| Formula | Symmetry | System | Functional | Remark | Result | measured |
|---|---|---|---|---|---|---|
| Co₃NiSi₈ | Cmmm | neutral vacancy on the Co sublattice (V_{Co}) (site 1 of 2), supercell of 24 atoms | LDA | - | electronic density of states near the Fermi level (within about 0.4 eV) 0.278 states/eV per atom | - |
| LaSO | Cmce | (110) slab, film thickness 13.4 Å | PBEsol+D3(BJ) | - | CBM depth below vacuum 1.89 eV | - |
| Ga₄Al₄N₄As₃P | R3m | - | MACE-MPA-0 (machine-learned potential) | - | ΔEf -0.36 eV/atom | - |
| HfSSe | - | neutral Se-on-S antisite defect (Se_{S}) (site 1 of 3) in a sheet, relative to the pure elements, supercell of 27 atoms | LDA | - | E_form 0.57 eV | - |
| Mg₁₂CdAgIn₂ | I4/mmm | - | LDA | doubtful: it includes the strain energy of another functional's geometry | Mg₆AgIn–Mg₆CdIn mixing energy (P4/mmm endmembers as reference) 0.912 meV per atom | - |
| KMgP | Cmme | Ba substituting for K, under -4.5% of biaxial strain in the (110) plane (on the ordered crystal's own axes), 1 in 8 | r2SCAN | - | substitutional energy 0.56 eV | - |
| Ca2Ti2MnO8 | C2/m | neutral O vacancy (next to 2 Ti), 26-atom cell | PBEsol | doubtful | maximum spin magnetic moment on a single atom 3.493 μ_B | - |
| fcc calcium metal | - | - | AM05 | - | mean atomic volume 41.3 A^3/atom | volume 43.34 Å³/atom (diffraction) |
| BN | - | sheet | PBE | - | calculated energy gap 4.66 eV | - |
| BaCdAsF | P4/nmm | (100) slab, film thickness 8.8 Å | PET-MAD-S 1.6 (machine-learned potential) | - | E_surf 0.68 J/m2 | - |
| ordered CdS₀.₅Se₀.₅ | P4̄m2 | - | HSE06@PBE | - | calculated energy gap 1.63 eV | - |
| stishovite (silicon dioxide) | - | (100) slab, film thickness 8.4 Å | PBEsol | - | CBM depth below vacuum 3.95 eV | SiO2 (amorphous): electron affinity 0.9 eV (298 K) |